According to PBE+U, Sr2Cu2VO5 [Immm] has an a-axis lattice constant of 3.464 Å, a b lattice parameter of 4.010 Å and a cell length c of 19.25 Å.
Experiment gives unstrained Fe3TlTe3 (P63/m) a = 9.35, c = 4.223 Å (diffraction). At the PBE level, Fe3TlTe3 [P63/m] (+0.8% strain applied along the [0001] axis) shows an a-axis lattice constant of 9.445 Å, a cell length c of 4.283 Å, a ρ of 7.576 g/cm3, a ⟨dNN⟩ of 2.709 Å, a shortest Fe–neighbor distance in the first coordination shell of 2.488 Å and a largest Fe–ligand distance in the first coordination shell of 2.697 Å.
According to PBEsol, SnWO5 [I4mm] has an a-axis lattice constant of 5.298 Å, a cell length c of 9.320 Å, a ρ of 4.856 g/cm3 and a ⟨dNN⟩ of 1.860 Å.
According to PBE+D3(BJ), zinc germanium nitride (ZnGeN2) [P-6m2] has an a-axis lattice constant of 3.251 Å, a cell length c of 5.655 Å, a ρ of 5.325 g/cm3 and a ⟨dNN⟩ of 1.877 Å.
According to rVV10, Pt3S4Se2 [P-3m1] (biaxial ε∥ = -1.5%, (0001) plane) has an a-axis lattice constant of 3.631 Å, a cell length c of 15.77 Å, a ρ of 8.036 g/cm3, a ⟨dNN⟩ of 2.459 Å, a shortest S–neighbor distance in the first coordination shell of 2.435 Å and a largest S–ligand distance in the first coordination shell of 2.445 Å.
At the PBEsol level, Cu6GaPb [Pmm2] (-3% strain applied along the [100] axis) shows an a-axis lattice constant of 4.086 Å, a b lattice parameter of 5.686 Å, a cell length c of 4.667 Å, a ρ of 10.08 g/cm3, a ⟨dNN⟩ of 2.540 Å and a shortest Ga–neighbor distance in the first coordination shell of 2.538 Å.
At the PBE level, CoNiSi4 [C2/m] (biaxial ε∥ = -1.5%, (010) plane) shows an a-axis lattice constant of 12.43 Å, a b lattice parameter of 3.846 Å, a cell length c of 6.497 Å, a ρ of 4.995 g/cm3, a ⟨dNN⟩ of 2.293 Å and a shortest Si–neighbor distance in the first coordination shell of 2.274 Å.
According to r2SCAN, CaHgGeSb2 [P-6m2] (biaxial ε∥ = -0.8%, (0001) plane) has an a-axis lattice constant of 4.511 Å, a cell length c of 17.36 Å, a ρ of 6.042 g/cm3, a ⟨dNN⟩ of 2.820 Å, a shortest Hg–neighbor distance in the first coordination shell of 2.786 Å and a largest Hg–ligand distance in the first coordination shell of 2.837 Å.
According to PBE, Sc8P3I3 [C2/m] (-0.5% strain applied along the [001] axis) has an a-axis lattice constant of 25.68 Å, a b lattice parameter of 3.751 Å, a cell length c of 7.037 Å, a ρ of 4.164 g/cm3, a ⟨dNN⟩ of 2.696 Å and a shortest Sc–neighbor distance in the first coordination shell of 2.583 Å.
At the PBEsol level, GaAl2BN4 [P3m1] (at p = 12 GPa) shows an a-axis lattice constant of 2.960 Å, a cell length c of 9.628 Å, a ρ of 4.330 g/cm3, a ⟨dNN⟩ of 1.745 Å, a shortest Ga–neighbor distance in the first coordination shell of 1.864 Å and a largest Ga–ligand distance in the first coordination shell of 1.900 Å.
At the PBE level, SnGe3 [P3m1] shows an a-axis lattice constant of 4.219 Å, a cell length c of 6.972 Å, a ρ of 5.199 g/cm3, a ⟨dNN⟩ of 2.551 Å, a shortest Sn–neighbor distance in the first coordination shell of 2.626 Å and a largest Sn–ligand distance in the first coordination shell of 2.694 Å.
At the r2SCAN level, Ti2Ru4PtAl3 [R3m] (-3% strain applied along the [0001] axis) shows an a-axis lattice constant of 4.320 Å, a cell length c of 25.41 Å, a ρ of 9.413 g/cm3, a ⟨dNN⟩ of 2.515 Å, a shortest Ru–neighbor distance in the first coordination shell of 2.456 Å and a largest Ru–ligand distance in the first coordination shell of 3.037 Å.